Calculated properties

Within DFT (r2SCAN), CsBiTeO6 [P312] is found to have a volume of 19 Å³ per atom.
Within DFT (r2SCAN), Ca4Al2Sn5 [P2/m] is found to have a volume of 28 Å³ per atom.
Y2Cu7In3 [P2/m] was studied in DFT (r2SCAN), where its volume equals 17 Å³ per atom.
Rb2NaNiBr6 [R-3m] was studied in r²SCAN+U+rVV10, where its volume equals 30 Å³ per atom.
Y4RhSn8 [Pmm2] was studied in DFT (r2SCAN), where its volume equals 25 Å³ per atom.
Within DFT (r2SCAN), Ag4Au4Sn [I4/mmm] is found to have a volume of 18 Å³ per atom.
As measured, Zr9S2 (I41/amd) has a volume of 20.77 Å³/atom (diffraction). Within DFT (r2SCAN), Zr9S2 [I41/amd] is found to have a volume of 21 Å³ per atom.
C11H17N5O5 [C2] was studied in r²SCAN+rVV10, where its volume equals 8 Å³ per atom.
Cs3SrAg2(SCN)7 [I-42m] was studied in DFT (r2SCAN), where its volume equals 23 Å³ per atom.
PmHICl [R3m] was studied in r²SCAN+rVV10, where its volume equals 24 Å³ per atom.
Within DFT (r2SCAN), Zr6RhAs2 [P-62m] is found to have a volume of 20 Å³ per atom.
Ba2ZnSn2 [C2/m] was studied in DFT (r2SCAN), where its volume equals 35 Å³ per atom.
ZnMn2F6 [Pnnm] was studied in r²SCAN+U, where its volume equals 13 Å³ per atom.
Within DFT (r2SCAN), YCuHfS4 [Imma] is found to have a volume of 22 Å³ per atom.
Within DFT (r2SCAN), La2Ni2ZnGa3 [Cmmm] is found to have a volume of 20 Å³ per atom.
Within r²SCAN+rVV10, Sr3CrP3 [Cmce] is found to have a volume of 26 Å³ per atom.